We ran DFT-HSE06 on sillenite-type Bi12O20Ti and found that its computed minimum direct energy gap is 3.95 eV.
When NaBaBO3 (C2/m) is calculated with DFT-HSE06, the computed minimum direct energy gap is 5.53 eV.
When AsO4P (Pnma) is calculated with HSE06+D3, the computed minimum direct energy gap is 6.59 eV, the volumetric mass density is 3.78 g/cm³ and the energy above the convex hull of competing phases is -85 meV per atom.
We ran DFT-HSE06 on K4P2O6·4H2O (P21/c) and found that its computed minimum direct energy gap is 5.77 eV.
When Mg2N3Nb (C2/c) is calculated with DFT-HSE06, the computed minimum direct energy gap is 2.52 eV.
When Ag3NaO2 (Ibam) is calculated with DFT-HSE06, the computed minimum direct energy gap is 1.78 eV.
When S3Y2 (Pnma) is calculated with DFT-HSE06, the computed minimum direct energy gap is 1.45 eV. In experiments on S3Y2 (monoclinic, P21/m), the band gap is 2.58 eV.
We ran DFT-r2SCAN on pseudobrookite-type MgO5Ti2 and found that its computed minimum direct energy gap is 3.30 eV. When it is measured, the band gap is 3.6 eV (298 K).
We ran DFT-HSE06 on bromapatite (BrCa5O12P3) and found that its computed minimum direct energy gap is 6.25 eV.
We ran DFT-HSE06 on SbHPOCl3F6 (Pnma) and found that its computed minimum direct energy gap is 6.70 eV.
We ran DFT-HSE06 on O8Re2Zn (P-3m1) and found that its computed minimum direct energy gap is 5.53 eV.
We ran DFT-HSE06 on CaPo (Fm-3m) and found that its computed minimum direct energy gap is 2.41 eV.
When rutile GeO2 (P42/mnm) is calculated with DFT-HSE06, the computed minimum direct energy gap is 3.82 eV, the volumetric mass density is 6.25 g/cm³ and the energy above the convex hull of competing phases is -457 meV per atom. In the lab, GeO2 (P42/mnm) shows a band gap of 4.68 eV (rutile, 10 K, optical absorption) and a density of 6.28 g/cm³ (rutile, 298 K).
When RbCaPO4 (P21/m) is calculated with DFT-HSE06, the computed minimum direct energy gap is 6.76 eV.
We ran PBE0 on 4H-MnO3Sr and found that its computed minimum direct energy gap is 4.36 eV, its volumetric mass density is 5.47 g/cm³ and its energy above the convex hull of competing phases is -21 meV per atom. As measured, MnO3Sr (4H hexagonal perovskite, P63/mmc) has a band gap of 2.5 eV (film, UV-Vis transmission).
When Ca6NbO8 (Fm-3m) is calculated with DFT-HSE06, the computed minimum direct energy gap is 1.70 eV.
We ran DFT-HSE06 on γ-Ca2SiO4 (Pnma) and found that its computed minimum direct energy gap is 6.10 eV.
When BaIn4Se7 (Pmn21) is calculated with DFT-HSE06, the computed minimum direct energy gap is 2.21 eV, the volumetric mass density is 5.01 g/cm³ and the energy above the convex hull of competing phases is 36 meV per atom.
When AlAs2K2Na (Ibam) is calculated with DFT-HSE06, the computed minimum direct energy gap is 2.17 eV.
We ran DFT-HSE06 on ZnBe2Se3 (Cc) and found that its computed minimum direct energy gap is 3.83 eV and its bandgap calculated with spin–orbit coupling (SOC) is 3.40 eV.
When F7YZr (P21) is calculated with DFT-HSE06, the computed minimum direct energy gap is 8.43 eV and the bandgap calculated with spin–orbit coupling (SOC) is 8.41 eV.
When O4Pb2Pt (Pbam) is calculated with DFT-HSE06, the computed minimum direct energy gap is 1.11 eV and the bandgap calculated with spin–orbit coupling (SOC) is 1.14 eV.
We ran DFT-HSE06 on AlN (F-43m) and found that its computed minimum direct energy gap is 5.56 eV. In experiments on AlN (F-43m), the smallest direct gap is 5.93 eV (film, spectroscopic ellipsometry).
We ran DFT-HSE06 on BiGd3O3 (C2/m) and found that its computed minimum direct energy gap is 0.96 eV.
We ran DFT-HSE06 on Ba3F8Pb (I4/mmm) and found that its computed minimum direct energy gap is 7.17 eV and its bandgap calculated with spin–orbit coupling (SOC) is 6.29 eV.
When Ba3InAs3 (Pnma) is calculated with DFT-HSE06, the computed minimum direct energy gap is 1.05 eV.
When rhombohedral BiFeO3 (R3c) is calculated with DFT-HSE06, the computed minimum direct energy gap is 3.48 eV.
When Ba2O5Sc2 (Pbam) is calculated with r2SCANh, the computed minimum direct energy gap is 4.06 eV, the volumetric mass density is 5.27 g/cm³ and the energy above the convex hull of competing phases is 20 meV per atom.
When CaAl2S4 (Fddd) is calculated with DFT-HSE06, the computed minimum direct energy gap is 4.73 eV. In the lab, CaAl2S4 (Fddd) shows a band gap of 4.83 eV (single crystal, 13 K, optical absorption).
We ran DFT-r2SCAN on InAl2As3 (Cc) and found that its computed minimum direct energy gap is 1.70 eV.
When Bi2S2Se (Pnma) is calculated with r2SCAN+rVV10, the computed minimum direct energy gap is 1.33 eV.
We ran r2SCANh on Cd3LiRbS4 (Cm) and found that its computed minimum direct energy gap is 2.70 eV, its bandgap calculated with spin–orbit coupling (SOC) is 2.68 eV, its volumetric mass density is 4.16 g/cm³ and its energy above the convex hull of competing phases is 10 meV per atom.